Simulation summary

When CoNiIn2 (space group P4/mmm) (-2.4% biaxial strain in the (001) plane, other dimensions held) is calculated with DFT-PBEsol, the mean distance to the closest neighbouring atom is 2.632 Å, the shortest In–neighbor distance in the first coordination shell is 2.629 Å and the maximum distance from In to its first-shell neighbors is 2.639 Å.
We ran DFT (r2SCAN) on ordered Ga0.5Al0.5N (space group #156) (P3m1 order with 33% unlike pairs) (remark: doubtful: it includes the strain energy of another functional's geometry) and found that its ΔEf is -1.10 eV atom⁻¹.
When Cs2SnF6 (space group #225) is calculated with DFT-PBEsol (remark: doubtful), the wavenumber of the lowest-lying optical phonon at the Brillouin zone centre (negative if imaginary) is 29.84 cm-1.
We ran vdW-DF-cx on ScInGeS (space group P3m1) and found that its average volume per atom is 24.8 Å^3/atom.
We ran DFT-PBEsol on a sheet of VSSe and found that its DOS near EF (about ±0.2 eV) is 0.520 states/eV per atom, its spin polarization around the Fermi energy is -11.09 %, its average in-plane Young's modulus of the sheet is 89.11 N/m and its max. atomic spin moment ms is 0.730 Bohr magnetons.
When AgVO3 (space group #227) is calculated with hybrid DFT (HSE06), the computed smallest direct gap is 2.240 eV.
When HfMoN2 (space group #187) is calculated with optB88-vdW, the ΔEf is -1.04 eV atom⁻¹.
We ran hybrid DFT (HSE06) on NaCl-type RbH and found that its computed Eg is 3.92 eV. When it is measured, the band gap is 4.91 eV (powder, optical transmission).
We ran DFT-PBEsol on CsNbO3 (space group #38) and found that its computed smallest direct gap is 4.173 eV.
When CdSiMoO6 (space group #149) is calculated with vdW-DF-C09, the ΔEf is -2.25 eV atom⁻¹.
We ran DFT-PBEsol on AgAlSb4O12 (space group P2/m) (+4.5% shear strain between [100] and [010]) and found that its DOS near EF (about ±0.4 eV) is 0.067 states/eV per atom, its energy difference ΔE with respect to the unstrained lattice is 2.860 meV/atom and its shear stress component is 1.703 GPa.
We ran PBE+U on FeNi7Ge4O16 (space group #2) and found that its lattice parameter a is 4.967 Å, its b is 6.033 Å and its cell length c is 10.36 Å.